{"formula": "Ga2TeSe", "case": "ultrathin sheet, in-plane ε_xx = ε_yy = +2%", "xc": "DFT (PBEsol)", "min. optical phonon freq. at Γ (imag. as negative) [1/cm]": 47.81}
{"formula": "orthorhombic Co2Si", "case": "ferromagnetic", "xc": "DFT (PBE)", "net magnetic moment μ [μB/atom]": 0.19}
{"formula": "Heusler Co2MnGe", "xc": "WC", "DOS near E_F (about ±0.2 eV) [states/eV per atom]": 0.319, "⟨v_F⟩ [10⁵ m/s]": 5.063, "degree of spin polarisation around E_F [%]": 98.06, "highest spin moment of any atom [μ_B]": 2.931, "measured": "ordered moment = 3.25 μB (for Mn, XMCD)"}
{"formula": "In4Se3S", "sg": "P3m1", "case": "+1% biaxial strain in the (0001) plane", "xc": "PBE0@PBE", "theoretical band gap E_g [eV]": 1.53}
{"formula": "Ba2HfS4", "sg": "I4/mmm", "case": "+0.75% biaxial strain in the (100) plane", "xc": "PET-MAD-S 1.6 (machine-learned potential)", "strain energy per atom [meV/atom]": 1.260, "mean in-plane stress σ_∥ (positive = tensile) [GPa]": 0.973}
{"formula": "PbHgSe2", "sg": "R-3m", "xc": "rSCAN", "remark": "doubtful", "DOS near E_F (about ±0.2 eV) [states/eV per atom]": 0.095}
{"formula": "Co7Ni", "sg": "Pmm2", "xc": "MEAM (force field)", "shear modulus (VRH average) [GPa]": 88.51, "E_Hill [GPa]": 231.7, "Poisson's ratio (Hill)": 0.309, "longitudinal sound speed in the polycrystalline material [km/s]": 6.008, "isotropic aggregate V_S [km/s]": 3.160, "Debye temperature derived from elastic moduli [K]": 472.6}
{"formula": "PtCu2Al2", "sg": "R3m", "xc": "AM05", "DOS near E_F (about ±0.2 eV) [states/eV per atom]": 0.404}
{"formula": "HfWCSi", "sg": "R3m", "case": "+0.8% biaxial strain in the (0001) plane", "xc": "DFT (PBEsol)", "DOS near E_F (about ±0.2 eV) [states/eV per atom]": 0.356, "⟨v_F⟩ [10⁵ m/s]": 3.801, "strain energy per atom [meV/atom]": 1.149, "mean in-plane stress σ_∥ (positive = tensile) [GPa]": 1.840}
{"formula": "ScTe3", "case": "ultrathin sheet", "xc": "DFT (r2SCAN)", "remark": "doubtful", "work function Φ [eV]": 5.22}
{"formula": "ilmenite SnCdO3", "case": "under uniaxial strain of +2.4% in the [0001] direction, other dimensions fixed", "xc": "HSE06@PBE", "theoretical direct gap E_g,dir [eV]": 2.634, "measured": "unstrained SnCdO3 (ilmenite, R-3): band gap = 3.07 eV"}
{"formula": "Nb2Hf3O10", "sg": "I4/mmm", "case": "biaxial ε_∥ = -2.4%, (001) plane", "xc": "DFT (r2SCAN)", "volume [Å3/atom]": 10.1}
{"formula": "Ba3BPO3", "sg": "P63/mmc", "case": "biaxial ε_∥ = +2%, (0001) plane", "xc": "DFT (PBEsol)", "length of lattice vector a [Å]": 5.578, "lattice parameter c [Å]": 13.14, "volumetric mass density [g cm⁻³]": 4.706, "average nearest-neighbour interatomic distance [Å]": 2.135, "shortest center-to-vertex distance in the Ba coordination polyhedron [Å]": 2.701, "maximum first-shell bond length around barium [Å]": 2.797, "measured": "unstrained Ba3BPO3 (P63/mmc): a = 5.502, c = 13.506 Å (diffraction)"}
{"formula": "FeMnW4B4", "sg": "P4/m", "xc": "SevenNet-l3i5 (machine-learned potential)", "enthalpy of formation [eV per atom]": -0.41}
{"formula": "CoNi2CuAl4", "sg": "Pmmm", "case": "-1.5% uniaxial strain along [001]", "xc": "DFT (PBEsol)", "length of lattice vector a [Å]": 2.878, "b-axis length [Å]": 5.779, "lattice parameter c [Å]": 5.696, "volumetric mass density [g cm⁻³]": 6.096, "average nearest-neighbour interatomic distance [Å]": 2.472, "shortest center-to-vertex distance in the Co coordination polyhedron [Å]": 2.475}
{"formula": "Sr6SiN2S", "sg": "P4/mmm", "xc": "PET-MAD-S 1.6 (machine-learned potential)", "bulk modulus B_0 [GPa]": 52}